Calculated properties

With DFT-r2SCAN, we obtain for Ni₃Hg₂S₂ [R3̄m] an average volume per atom of 16.6 Å³ per atom.
Calculations on TlBi [P4/mmm] with r2SCAN+rVV10 yield an average volume per atom of 30.9 Å³ per atom.
Calculations on HgZn₄Cl₆ [P222₁] with r2SCAN+rVV10 yield an average volume per atom of 24.0 Å³ per atom.
With r2SCAN+rVV10, we obtain for KPdAgAs2 [Cmcm] an average volume per atom of 22.0 Å³ per atom.
Calculations on BeSnO₃ [R3̄c] with DFT-HSE06 yield an average volume per atom of 10.0 Å³ per atom.
With optB88-vdW, we obtain for ThTe₃ [P2₁/m] an average volume per atom of 36.1 Å³ per atom.
Calculations on BaPb4S5 [I4/m] with r2SCAN+rVV10 yield an average volume per atom of 27.5 Å³ per atom.
With DFT-r2SCAN, we obtain for NaNiH₂ [P4/mmm] an average volume per atom of 9.5 Å³ per atom.
With r2SCAN+rVV10, we obtain for CdGa₄Bi₄S [R3m] an average volume per atom of 30.2 Å³ per atom.
With DFT-r2SCAN, we obtain for MgB₄ [C2/m] an average volume per atom of 8.9 Å³ per atom. Experimentally, MgB4 (Pnma) has a volume of 9.04 Å³/atom (diffraction).
Calculations on CsCl-type CsF [Pm3̄m] with DFT-r2SCAN yield an average volume per atom of 24.0 Å³ per atom. When CsF (Fm-3m) is measured, the volume is 27.11 Å³/atom (diffraction).
Calculations on Se₆Br₂ [C2] with DFT-r2SCAN yield an average volume per atom of 33.5 Å³ per atom.
With DFT-PBEsol, we obtain for NaAlGe [P4/nmm] an average volume per atom of 21.0 Å³ per atom. When it is measured, the volume is 21.46 Å³/atom (diffraction).
Calculations on CsRbNaPO₄ [P2₁/m] with DFT-r2SCAN yield an average volume per atom of 17.4 Å³ per atom.
Calculations on SrPbS₂ [I4₁/amd] with DFT-r2SCAN yield an average volume per atom of 27.1 Å³ per atom.
Calculations on Sr₂H₂Te [P3̄m1] with DFT-r2SCAN yield an average volume per atom of 25.5 Å³ per atom.